{"formula": "Sc2AlN3", "sg": "Immm", "case": "(001) surface plane, film thickness 9.2 Å", "xc": "PBE", "electron affinity [eV]": 2.40}
{"formula": "ordered Zn0.5Hg0.5Te", "sg": "R3m", "case": "(11-20) surface plane, film thickness 11.3 Å", "xc": "PBEsol+D3(BJ)", "electron affinity [eV]": 4.25}
{"formula": "Ge2SSe", "case": "sheet", "xc": "r2SCAN", "electron affinity [eV]": 3.17}
{"formula": "BaBiO2Cl", "sg": "Cmcm", "case": "(100) surface plane, film thickness 8.7 Å", "xc": "PBE", "electron affinity [eV]": 2.97}
{"formula": "TlInS2-II", "sg": "R-3m", "case": "(11-20) surface plane, film thickness 3.8 Å", "xc": "WC", "electron affinity [eV]": 4.10}
{"formula": "HfZrO4", "sg": "Cmmm", "case": "(010) surface, 6.9 Å film", "xc": "WC", "electron affinity [eV]": 3.80}
{"formula": "ordered PbS0.5Se0.5", "sg": "R-3m", "case": "(11-20) surface plane, film thickness 8.5 Å", "xc": "PBE", "electron affinity [eV]": 3.29}
{"formula": "β-InSe", "case": "two-dimensional (2D) nanosheet, layer count 1", "xc": "LDA", "electron affinity [eV]": 4.77, "experiment": "InSe (layered, R3m): electron affinity 4.45 eV (few layers)"}
{"formula": "Cd2SSe", "sg": "Pmn21", "case": "(100) surface, 4.2 Å film", "xc": "HSE06@PBE", "electron affinity [eV]": 3.41}
{"formula": "PbBr2", "sg": "Cmce", "case": "two-dimensional (2D) nanosheet, layer count 2", "xc": "rev-vdW-DF2", "electron affinity [eV]": 4.49}
{"formula": "TlYS2", "sg": "R-3m", "case": "(11-20) surface, 7.9 Å film", "xc": "WC", "electron affinity [eV]": 2.96}
{"formula": "CrCl3", "sg": "C2/m", "case": "two-dimensional (2D) nanosheet, layer count 1", "xc": "LDA", "electron affinity [eV]": 4.79}
{"formula": "SiO2", "case": "film, in (100) orientation,, slab thickness of about 8 Å", "xc": "PBE+D3(BJ)", "electron affinity [eV]": 4.01}
{"formula": "YTlBr4", "sg": "Cmmm", "case": "(010) surface plane, film thickness 20.9 Å", "xc": "PBEsol", "electron affinity [eV]": 3.64}
{"formula": "InP", "case": "(110) surface plane, film thickness 8.4 Å", "xc": "PBE", "electron affinity [eV]": 4.02, "experiment": "electron affinity 4.4 eV ((110) face, derived from the photoelectric threshold)"}
{"formula": "GeSiN2O", "sg": "Cc", "case": "(010) surface plane, film thickness 11.2 Å", "xc": "revPBE", "electron affinity [eV]": 3.89}